Na4Ni2AlGaF14 in C2/m, monoclinic
functional: PBEsol
remark: not the ground state; doubtful
electron band mass: 4.10 m_0

titanium dioxide in Pnma, orthorhombic, (010) surface plane, 5.6-Å-thick slab
functional: revPBE
computed minimum direct band gap: 3.374 eV
lab value: bulk TiO2 (anatase, I41/amd): smallest direct gap = 3.5 eV

θ-Al2O3 in C2/m, (100) surface, 11.6 Å film
functional: HSE06@PBE
E_vac − E_VBM: 8.31 eV

titanium, (10-10) surface slab, ~11 Å thick, outermost Ti replaced by Nb
functional: WC
density of states within about 0.2 eV of the Fermi energy: 1.325 states/eV per atom

InGa4AlP6 in P1, triclinic, In(i)^0, supercell size: 24 atoms, reference: pure elements
functional: PBEsol
remark: doubtful
formation energy: 3.09 eV

Li2HfWO6 in R3, Sc substituting for Hf, 1 in 4
functional: PBE
remark: doubtful
total magnetic moment per cell: 0.999 μ_B

WMo2ReS8 in Pmm2, orthorhombic, V(Mo)^0 (site 1 of 2), simulation box of 24 atoms
functional: PBE+D3(BJ)
average outward breathing displacement of the defect's nearest neighbours: -0.028 Å
largest displacement magnitude among host-lattice atoms: 0.067 Å

D022 VAl3 in I4/mmm, Si substituting for Al (site 2 of 2), 1 in 27
functional: PBE
density of states within about 0.4 eV of the Fermi energy: 0.307 states/eV per atom

ThPt2 in Fd-3m, cubic
functional: WC
density of states within about 0.4 eV of the Fermi energy: 0.760 states/eV per atom

Al3Ag, (111) surface slab, ~9 Å thick, outermost Ag replaced by In
functional: PBE
electron work function: 3.98 eV

aluminum chloride in C2/m, monoclinic, atomically thin sheet, 4-layer-thick film
functional: r²SCAN+rVV10
E_vac − E_VBM: 8.13 eV

zirconia in P4_2/nmc, tetragonal
functional: r²SCAN+D3(BJ)
heat of formation: -3.76 eV per atom
lab value: ZrO2 (phase not stated): formation enthalpy = -1101 kJ/mol, or -3.804 eV/atom (298 K)

cobalt disilicide, (111) surface slab, ~12 Å thick, outermost Si replaced by Ta
functional: PBEsol
electron work function: 3.76 eV

Ga3Al5N8 in P3m1, trigonal, C(N) (site 6 of 8), 12.5% C doping
functional: PBE
computed largest eigenvalue gap in the neighborhood of the Fermi level: 1.433 eV
computed E_LUMO − E_HOMO: 0.000 eV

reidite (ZrSiO4) in I41/a
functional: HSE06@PBE
computed largest eigenvalue gap in the neighborhood of the Fermi level: 6.300 eV
computed E_LUMO − E_HOMO: 6.300 eV
lab value: ZrSiO4 (I41/amd): band gap = 7.1 eV (estimate from synchrotron-excited luminescence spectra)

AgCu2Sn in P-6m2, hexagonal, (11-20) surface plane, 4.1-Å-thick slab
functional: r2SCAN
density of states within about 0.2 eV of the Fermi energy: 0.349 states/eV per atom

KLaTi2O6 in Fm-3m, cubic
functional: SevenNet-l3i5 (machine-learned potential)
cell volume per atom: 12.2 A^3/atom

AgCuIn4 in I422, (100) surface, 13.5 Å film
functional: r2SCAN
surface energy per unit area: 0.58 J/m^2

In6AlP3Sb4 in Cm, Ti substituting for In (site 4 of 6), 1 in 18
functional: PBEsol
a: 7.562 Å
b-axis lattice constant: 4.361 Å
unit cell dimension c: 25.16 Å
average distance from the impurity site to the 4 nearest atoms: 2.524 Å
change in cell volume per atom: -0.809 %

GeAlAsSe in P4/mmm, tetragonal, (110) surface plane, 16.4-Å-thick slab
functional: PBE
density of states within about 0.2 eV of the Fermi energy: 0.206 states/eV per atom

Pt4GeSi3 in Pmn2_1, orthorhombic, V(Ge)^0, supercell size: 32 atoms, reference: pure elements
functional: PBEsol
formation energy: 0.68 eV

SnGeSi2O8 in Immm, orthorhombic, Ta(Sn), on 1 of 4 sublattice sites
functional: PBEsol
remark: doubtful
ΔE_sub: -2.33 eV

In2GaAlSb4 in R3m, rhombohedral, (11-20) surface plane, 9.1-Å-thick slab
functional: revPBE
E_vac − E_VBM: 4.46 eV

niobium diselenide, atomically thin sheet
functional: LDA
a: 3.397 Å
thickness excluding van der Waals radii: 3.330 Å